Li2SnN2 (space group P-3m1), uniaxially strained by +0.5% along [0001] by PBE+D3 -> calculated direct gap Eg,dir 1.860 eV
Ge3Si13 (space group Cm), uniaxially strained by -1% along [100] by PBE0@PBE -> calculated direct gap Eg,dir 1.791 eV
PbSnBr2I2 (space group Pm), +2.4% biaxial strain in (001), no Poisson relaxation by rev-vdW-DF2 -> calculated direct gap Eg,dir 1.813 eV
SnGe5Si10 (space group P1) by HSE06@PBE -> calculated direct gap Eg,dir 1.052 eV
Cs2Sn2Cl3Br3 (space group P4mm), uniaxially strained by -0.8% along [100] by HSE06@PBE -> calculated direct gap Eg,dir 1.050 eV; vs expt.: unstrained CsSnCl1.5Br1.5 (alloy, Pm-3m): band gap 2.26 eV (diffuse reflectance)
TaVO5 (space group I4mm), lattice fixed to that of TaNbO5 by AM05 (remark: doubtful: the gap is so narrow that the bands may be crossed or inverted) -> calculated direct gap Eg,dir 0.044 eV
P-gold(I) bromide, (001) plane strained biaxially by -1.6% by rev-vdW-DF2 -> calculated direct gap Eg,dir 1.139 eV
SrCd3F8 (space group Pm-3m), under an applied pressure of 2 GPa by PW91 -> calculated direct gap Eg,dir 3.567 eV
Al6P5As (space group P3m1), (0001) plane strained biaxially by +1% by r²SCAN -> calculated direct gap Eg,dir 2.638 eV
PbCdO2 (space group P4mm) by HSE06@PBE -> calculated direct gap Eg,dir 3.014 eV
CaZnF4 (space group Cmmm) by PBE0 -> calculated direct gap Eg,dir 8.175 eV
Sc2PbZrO6 (space group P4/mmm) by mBJ -> calculated direct gap Eg,dir 1.817 eV
BST50 (BaSrTi2O6) (space group Amm2), (001) plane strained biaxially by -1.2% by HSE06 -> calculated direct gap Eg,dir 3.815 eV; vs expt.: BaSrTi2O6 (alloy, Pm-3m): smallest direct gap 3.96 eV (film, optical transmittance)
MoSeTe, isolated sheet, strained -2.4% along both in-plane axes by HSE06@PBE -> calculated direct gap Eg,dir 2.171 eV
BiAlO3 (space group R3c), lattice fixed to that of BiFeO3 by HSE06 -> calculated direct gap Eg,dir 4.245 eV
HfSnS4, isolated sheet, lattice fixed to that of TiSnS4 by r²SCAN -> calculated direct gap Eg,dir 1.484 eV
ScGe2SbS5 (space group P3m1) by HSEsol -> calculated direct gap Eg,dir 1.080 eV
Li16Nb2N8O (space group R-3) by PW91 -> calculated direct gap Eg,dir 3.558 eV
Mg2GaAl3O8 (space group C2/m), (100) plane strained biaxially by -0.8% by PBE -> calculated direct gap Eg,dir 3.863 eV
CuYS2 (space group Pnma) by LDA -> calculated direct gap Eg,dir 1.076 eV
zirconium diselenide (ZrSe2) (space group P4_2/nmc), under an applied pressure of 2 GPa by PBE -> calculated direct gap Eg,dir 0.521 eV; vs expt.: ZrSe2 (P-3m1) at ambient pressure: smallest direct gap 1.61 eV
ilmenite NaBiO3 (space group R-3) by HSE06@PBE -> calculated direct gap Eg,dir 2.739 eV
CdZn3S2Se2 (space group Cmm2) by PBE+U -> calculated direct gap Eg,dir 1.364 eV
zinc-blende CdTe (space group F-43m), on the lattice of HgTe by PBE+D3(BJ) -> calculated direct gap Eg,dir 0.628 eV; vs expt.: unstrained CdTe (F-43m): band gap 1.45 eV (298 K)